Simulation summary

Calculations on Zn4As (Pm-3m) with DFT (LDA) yield a density of states within about 0.2 eV of the Fermi energy of 0.355 states/eV per atom.

Calculations on Sn6SSe4Te (P3m1) with DFT-r2SCAN yield a computed direct gap E_g,dir of 0.260 eV.

Calculations on C8H4N2 (P21/c) (under an applied pressure of 2 GPa) with HSE06+D3 yield a computed direct gap E_g,dir of 3.991 eV.

Calculations on Ba4Pd4Li3CdZn4 (R3m) with DFT-r2SCAN yield a density of states within about 0.4 eV of the Fermi energy of 0.523 states/eV per atom, a VRH shear modulus G of 13.69 GPa, a Young's modulus E in the Hill approximation of 36.80 GPa, a single-crystal elastic constant C11 of 74.29 GPa, a single-crystal elastic constant C12 of 41.17 GPa and a single-crystal elastic constant C13 of 23.40 GPa.

Calculations on Pt2Cu3Au3 (P2/m) with vdW-DF-cx yield a density of states within about 0.2 eV of the Fermi energy of 0.393 states/eV per atom.

With DFT-PBEsol, we obtain for GaVSe4 (P21212) a density of states within about 0.4 eV of the Fermi energy of 0.613 states/eV per atom, a DOS spin polarization near E_F of 11.67 %, a max. atomic spin moment m_s of 0.607 Bohr magnetons and a ΔE relative to the Pnc2 configuration of 8.036 meV per atom.

Calculations on Cu3Au-type TiPt3 with PBEsol+D3(BJ) yield a mean atomic volume of 14.4 A^3/atom. As measured, it has a volume of 14.80 Å³/atom (diffraction).

Calculations on monosilane (I-43m) with HSE06+D3 (remark: doubtful: two programs disagree under rev-vdW-DF2) yield a unit-cell edge length a of 5.211 angstrom.

Calculations on MoNi5Si6 (P4mm) with PET-OMat-S (machine-learned potential) (remark: without LO-TO splitting) yield a highest Γ-point phonon frequency of 413 cm^-1.

Calculations on La2Cu2AlGa5 (Amm2) with r2SCAN+D3(BJ)-ATM yield a computed VBM–CBM gap of 0.00 eV.

Calculations on La2YIn3S6 (C2/m) (+1.5% biaxial strain in the (010) plane) with HSE12 yield a computed VBM–CBM gap of 2.24 eV.

Calculations on α-cesium lead tribromide ([110] axis strained uniaxially by +0.5%) with PET-MAD-S 1.6 (machine-learned potential) yield a mean atomic volume of 41.9 A^3/atom. Measurements on unstrained CsPbBr3 (Pm-3m) find a volume of 40.45 Å³/atom (diffraction).